compound, symmetry, case, theory, average volume per atom [A^3/atom], experiment
2H-tungsten disulfide, P63/mmc, under uniaxial strain of +2% in the [1-100] direction, MACE-MPA-0+D3(BJ) (machine-learned potential), 18.1, unstrained WS2 (P63/mmc): volume 17.68 Å³/atom (diffraction)